compound, symmetry, system, theory, remark, net spin moment [μB/atom], measured
IrCo4Ni3, P3m1, -, BLYP, -, 1.1, -
Rh-Co-Sn compound Rh2CoSn, "I4/mmm, no. 139", -, PBEsol, -, 0.6, saturation moment per atom = 0.61 μB
RbCuMnTeS, C2221, -, LDA, not the ground state, 1.0, -
MnFe2Ge (manganese iron germanide), -, "thin (110)-oriented layer, t ≈ 8 Å, outermost Fe atoms replaced with Co", PBEsol, -, 1.4, -
LiTbSe2, R-3m, -, PBEsol+SOC, -, 1.5, -
Mg4ZnNi3O8 (magnesium zinc nickel oxide), "P-6m2, no. 187", -, HSE06, -, 0.4, -
MnFe2F8 (manganese iron fluoride), "I-42m, no. 121", "(1 0 1) surface, 8.7 Å thick film", LDA+U, not the ground state, 1.4, -
Ca3Mg3Ni4O12 (calcium magnesium nickel oxide), "Cmmm, no. 65", -, HSE06, -, 0.2, -